With HSE06@PBE, we obtain for SiGe2N4 in P21/m (+1% biaxial strain in the (001) plane) a calculated band gap of 4.28 eV.
Calculations on InAlNa₂Si₄O₁₂ in C2 with PBE0@PBE yield a calculated band gap of 6.79 eV.
With RPBE, we obtain for PbCs₂Te₃ in Cmcm a calculated band gap of 0.00 eV.
With PBE0@PBE, we obtain for Ge₄SSe₂Te in Pm (Pm atomic arrangement with 44% mixed pairs) a calculated band gap of 1.65 eV.
With rev-vdW-DF2, we obtain for WTaTe4 in P-6m2 (-1.5% biaxial strain in the (0001) plane) a calculated band gap of 0.00 eV.
Calculations on ZnCdSeTe in Pmm2 with HSE06@PBE yield a calculated band gap of 1.20 eV.
Calculations on ZnGeSe₂ in R3̄m with DFT-LDA yield a calculated band gap of 0.00 eV.
With r2SCAN meta-GGA, we obtain for Ti₂WNbO₈ in Immm a calculated band gap of 0.00 eV.
Calculations on Ge₂As₂Te₅ in P3̄m1 with HSE06@PBE (remark: doubtful: the k-points may have missed a band edge, or a crossing of bands) yield a calculated band gap of 0.52 eV.
Calculations on Bi₂Ba₂O₅ in P2₁/c (+2.4% biaxial strain parallel to (001)) with HSE06@PBE yield a calculated band gap of 2.87 eV.
Calculations on a sheet of GeBiSbTe4 (+0.5% biaxial strain in its plane) with HSE06@PBE yield a calculated band gap of 0.73 eV.
With HSE06@PBE, we obtain for GaAl2As3 in Imm2 (at 4.5 GPa) a calculated band gap of 1.97 eV.
With DFT-LDA, we obtain for ordered In₀.₅Ga₀.₅S in R3m a calculated band gap of 0.70 eV.
When unstrained Sb2SeTe2 (R-3m) is measured, the band gap is 0.34 eV (296 K, optical transmission). Calculations on tetradymite-type Sb₂SeTe₂ (+1.6% biaxial strain parallel to (0001)) with HSEsol (remark: doubtful: the step to a band edge, which was taken from another method's bands, may not hold here) yield a calculated band gap of 0.00 eV.
When Zn3Au (primitive cubic, Pm-3n) is measured, the band gap is 0 eV (a metal, no gap). Calculations on Zn₃Au in Pm3̄m with WC yield a calculated band gap of 0.00 eV.
Calculations on VWMoSi6 in Fmm2 (+2.25% shear strain between [100] and [010]) with r2SCAN meta-GGA yield a calculated band gap of 0.00 eV.